When Sn2ScTaO6 in Pmm2, orthorhombic is calculated with r2SCAN+rVV10, the density is 6.818 g/cm³, the mean distance to the nearest neighbour is 2.001 Å, the lattice constant a is 3.945 Å, the lattice constant b is 8.023 Å, the lattice constant c is 4.304 Å and the mean distance from the Sc site to its 5 nearest neighbours is 2.062 Å. When WMo2N3 in P-3m1, trigonal is calculated with SevenNet-0 (machine-learned potential), the elastic Debye temperature is 521.8 K. When Pd6Ge2Si in P-62m, hexagonal (P-62m ordering, 42% unlike pairs) is calculated with PBEsol (remark: doubtful: it includes the strain energy of another functional's geometry), the energy relative to the P-62m order with 50% unlike pairs is 33.19 meV/atom. We ran r2SCAN+D3(BJ) on SnBi2P2I2 in R3m and found that its density of states within about 0.2 eV of the Fermi level is 0.549 states/eV per atom. When Y2ScInN4 in C2/m, monoclinic (ε_[001] = -1.2%, uniaxial) is calculated with LDA, the energy relative to the unstrained cell is 1.639 meV/atom and the uniaxial stress, positive in tension is -3.447 GPa. We ran MS2 on Mn3FeSb4 in P2/m, monoclinic and found that its density of states within about 0.2 eV of the Fermi level is 0.448 states/eV per atom, its spin polarisation near the Fermi level is 14.98 % and its largest spin moment on one atom is 3.495 μB. When β-trigermanium tetranitride is calculated with PBE, the mean electron effective mass is 0.23 m_e. We ran CHGNet 0.3.0 (machine-learned potential) on zincblende zinc monosulfide in F-43m, cubic (remark: without LO-TO splitting) and found that its highest zone-center phonon frequency is 228 cm-1. When it is measured, the highest zone-centre phonon is 278 cm⁻¹ (at 16 K, by Raman scattering). When HfV2N3 in P-3m1 is calculated with PBEsol, the density of states within about 0.2 eV of the Fermi level is 0.699 states/eV per atom, the Drude plasma energy (mean over directions) is 5.327 eV, the Drude plasma energy (in the basal plane) is 5.329 eV, the Drude plasma energy (along c) is 5.323 eV, the resistivity times mean free path, ρλ (mean over directions) is 6.968 10⁻¹⁶ Ω m² and the resistivity times mean free path, ρλ (in the basal plane) is 6.835 10⁻¹⁶ Ω m². When Mn3IrN in Pm-3m, cubic is calculated with r²SCAN (remark: doubtful), the volume is 10.4 Å³/atom. As measured, it has a volume of 11.98 Å³/atom (diffraction). When NaInRe2O8 in I-4, tetragonal is calculated with AM05 (remark: doubtful), the mean electron effective mass is 2.30 m_e. When NiAgCu2 in I-4m2 (-1.2% uniaxial strain along [110]) is calculated with LDA, the volume is 12.0 Å³/atom. When TaNbO4 in Cmmm is calculated with PBE, the volume is 12.0 Å³/atom. We ran PBE+D3(BJ) on MgZn3S3Te in P3m1, trigonal and found that its mean electron effective mass is 0.17 m_e. We ran PBE+D3(BJ) on MoVS2Se2 in P-6m2, hexagonal (biaxially strained by -0.75% in the (0001) plane) and found that its lattice constant a is 3.193 Å, its lattice constant c is 12.05 Å, its density is 5.757 g/cm³, its mean distance to the nearest neighbour is 2.433 Å, its shortest distance from Mo to its first shell of neighbours is 2.510 Å and its longest distance from Mo to its first shell of neighbours is 2.510 Å. When InGaZnO4 (indium gallium zinc oxide) in R3m, rhombohedral (ε_[11-20] = +2%, uniaxial) is calculated with PBEsol (remark: doubtful), the hole mass (harmonic mean over directions) is 1.010 m_e. When Pb3Ga5 in C222, orthorhombic is calculated with r²SCAN, the density is 8.391 g/cm³, the mean distance to the nearest neighbour is 2.799 Å, the lattice constant a is 3.322 Å, the lattice constant b is 6.190 Å, the lattice constant c is 18.67 Å and the mean distance from the Ga site to its first shell of neighbours is 2.611 Å. We ran PBE+D3 on rock-salt LiCl in Fm-3m and found that its calculated band gap is 6.49 eV. In the lab, it shows a band gap of 9.4 eV (NaCl structure). We ran PBE on Cd2ZnSeTe2 in P3m1, trigonal and found that its calculated smallest direct gap is 0.449 eV. We ran PBE+D3(BJ) on Au5Bi in R32, rhombohedral (remark: doubtful: it includes the strain energy of another functional's geometry) and found that its formation energy is 0.05 eV/atom. When Ga2AlAs3 in P3m1, trigonal is calculated with PBEsol, the density is 4.751 g/cm³, the mean distance to the nearest neighbour is 2.453 Å, the lattice constant a is 4.010 Å, the lattice constant c is 9.815 Å and the mean distance from the As site to its 4 nearest neighbours is 2.455 Å. We ran r2SCAN+rVV10 on SiC (carborundum) in P-6m2, hexagonal (remark: doubtful: it includes the strain energy of another functional's geometry) and found that its energy relative to the R3m structure is 1459 meV/atom. We ran PET-OMAD-S (machine-learned potential) on TiTaRe2 in Pmmm, orthorhombic (biaxially strained by +2% in the (010) plane) and found that its volume is 15.6 Å³/atom. When Ba3Ti2O7 in Fmm2, orthorhombic (biaxially strained by -1% in the (001) plane) is calculated with PBEsol, the mean electron effective mass is 0.82 m_e. We ran r²SCAN on HfSi (hafnium monosilicide) in Fm-3m, cubic (remark: doubtful: it includes the strain energy of another functional's geometry) and found that its formation energy is -0.60 eV/atom. Experiment gives HfSi (Pnma) a formation enthalpy of -142 kJ/mol (298 K). When L11 NiCu in R-3m, rhombohedral ((0001) biaxial strain, ε_∥ = +2%, ε_⊥ = 0) is calculated with PBEsol, the mean Fermi velocity is 3.339 10⁵ m/s, the largest spin moment on one atom is 0.129 μB and the mean in-plane stress, positive in tension is 8.470 GPa. We ran r²SCAN on HfSiO4 (hafnium(IV) silicate) in R-3m, rhombohedral (biaxially strained by +0.75% in the (0001) plane) and found that its mean electron effective mass is 0.65 m_e. When Co6Al2C in P4/mmm, tetragonal is calculated with MACE-MPA-0 (machine-learned potential), the volume is 10.7 Å³/atom. We ran PBE on ZnTe in F-43m (-1% biaxial strain in the (001) plane) and found that its energy relative to the unstrained cell is 1.577 meV/atom and its mean in-plane stress, positive in tension is -0.621 GPa. We ran PBEsol on Sn2GeSi5 in Pm, monoclinic (biaxially strained by +1.5% in the (100) plane) and found that its energy relative to the unstrained cell is 5.166 meV/atom and its mean in-plane stress, positive in tension is 2.167 GPa. When Mo3TiS5Se3 in P3m1, trigonal is calculated with rVV10, the volume is 19.6 Å³/atom. When YCuAl in P-62m, hexagonal is calculated with LDA (remark: doubtful: it includes the strain energy of another functional's geometry), the formation energy is -0.46 eV/atom.